Simulation summary

Compound, Symmetry, System, experiment, Functional, Remark, Result
hexagonal manganese arsenide, P63/mmc, input structure: wurtzite (B4), -, DFT-PBEsol, not the ground state; doubtful, average electron speed at the Fermi level 3.400 10⁵ m/s
NiAs-type scandium monotelluride, -, "(0001) biaxial strain, ε = +3%", -, DFT (LDA), doubtful, average electron speed at the Fermi level 3.367 10⁵ m/s
fcc Ca, Fm-3m, -, -, DFT-PBE, doubtful, average electron speed at the Fermi level 3.508 10⁵ m/s
L11 NiCu, -, "(0001) biaxial strain, ε = -2%", -, DFT-PBEsol, -, average electron speed at the Fermi level 3.774 10⁵ m/s; largest single-site spin moment (m_max) 0.086 μ_B; direction-averaged in-plane stress σip (positive for tension) -9.252 GPa
AuCu3-type ScIn3, Pm-3m, -, -, DFT-PBEsol, doubtful, average electron speed at the Fermi level 5.948 10⁵ m/s
CsCl-type MgPd, -, -, -, SCAN, doubtful, average electron speed at the Fermi level 7.957 10⁵ m/s
cubic Pd3Ir, Pm-3m, -, -, DFT-PBEsol, doubtful, average electron speed at the Fermi level 3.245 10⁵ m/s
CdI2-type platinum diselenide, -, -, -, DFT-PBE, doubtful, average electron speed at the Fermi level 4.298 10⁵ m/s
InPb3, Fm-3m, -, -, DFT-PBEsol, doubtful, average electron speed at the Fermi level 9.134 10⁵ m/s
hcp cadmium, -, "(0001) biaxial strain, ε = -1%", -, AM05, -, average electron speed at the Fermi level 14.17 10⁵ m/s
rhombohedral NaTiNBr, R3m, "(0001) biaxial strain, ε = +3%", -, DFT-PBEsol, -, average electron speed at the Fermi level 1.451 10⁵ m/s; largest single-site spin moment (m_max) 0.700 μ_B; strain energy Es 17.27 meV/atom; direction-averaged in-plane stress σip (positive for tension) 5.949 GPa
tetragonal Nb2CN, P4/mmm, [001]–[110] shear strain: +4.5%, -, r²SCAN+rVV10, -, average electron speed at the Fermi level 7.918 10⁵ m/s
tetragonal CoNiSnSi, P4mm, "-1.5% (001) biaxial strain, out-of-plane dimension fixed", -, PBEsol+SOC, -, average electron speed at the Fermi level 3.563 10⁵ m/s
ZrN, P-6m2, -, -, DFT-PBEsol, doubtful, average electron speed at the Fermi level 3.196 10⁵ m/s
hexagonal HfMoN2, P-6m2, -, -, DFT-r2SCAN, doubtful, average electron speed at the Fermi level 2.714 10⁵ m/s
trigonal Ag2CuBi, P3m1, -, -, SCAN, doubtful, average electron speed at the Fermi level 8.418 10⁵ m/s
NiPt, I41/amd, on the lattice of NiCu, "unstrained Ni0.5Pt0.5 (alloy, Fm-3m): ordered moment = 0.28 μB (for Ni, magnetic diffuse neutron scattering)", DFT-PBE, -, "average electron speed at the Fermi level 2.503 10⁵ m/s; spin polarisation in the vicinity of the Fermi level -16.29 %; largest single-site spin moment (m_max) 0.431 μ_B; directionally averaged bare plasma frequency 5.705 eV; free-carrier plasma energy in the ab plane 6.102 eV; ħω_p,c 4.815 eV"
trigonal RhCu2, P-3m1, -, -, DFT-r2SCAN, doubtful, average electron speed at the Fermi level 3.937 10⁵ m/s
cubic La3Al, Pm-3m, lattice fixed to that of La3Sn, -, DFT (LDA), doubtful, average electron speed at the Fermi level 3.014 10⁵ m/s
SiGe, P63/mmc, -, -, revPBE, doubtful, average electron speed at the Fermi level 10.94 10⁵ m/s
trigonal PbSiGe2, P3m1, "+1.5% (0001) biaxial strain, out-of-plane dimension fixed", -, DFT-PBE, doubtful, average electron speed at the Fermi level 3.624 10⁵ m/s
hexagonal ordered Hf0.5Zr0.5N, P-6m2, "(0001) biaxial strain, ε = -3%", -, rSCAN, doubtful, average electron speed at the Fermi level 5.055 10⁵ m/s
tetragonal SnHgS2, P4mm, -, -, vdW-DF-cx, -, average electron speed at the Fermi level 7.184 10⁵ m/s
CdAl, R-3m, -, -, RPBE, doubtful, average electron speed at the Fermi level 14.19 10⁵ m/s
hexagonal close-packed tin, -, -, -, LDA (VWN), doubtful, average electron speed at the Fermi level 11.97 10⁵ m/s
orthorhombic MoAl, Cmmm, under uniaxial strain of +3% in the [100] direction, -, rSCAN, doubtful, average electron speed at the Fermi level 6.359 10⁵ m/s
L12 LuAl3, -, lattice fixed to that of LuGa3, -, PBE+D3(BJ), -, average electron speed at the Fermi level 6.857 10⁵ m/s
tetragonal CuSiSb2, P4/mmm, -, -, DFT-PBEsol, doubtful, average electron speed at the Fermi level 10.04 10⁵ m/s
orthorhombic FeCoMnNi, Pmmm, lattice fixed to that of FeCoPtNi, -, DFT-PBEsol, -, average electron speed at the Fermi level 2.446 10⁵ m/s; largest single-site spin moment (m_max) 2.969 μ_B
full-Heusler FeCo2In, -, -, -, DFT-r2SCAN, -, average electron speed at the Fermi level 4.366 10⁵ m/s; largest single-site spin moment (m_max) 3.001 μ_B
delta-niobium nitride, -, -, -, DFT-PBE, -, average electron speed at the Fermi level 8.640 10⁵ m/s
monoclinic AgInSn, Cm, "(010) biaxial strain, ε = +2%", -, DFT-PBE, doubtful, average electron speed at the Fermi level 9.747 10⁵ m/s; strain energy Es 2.665 meV/atom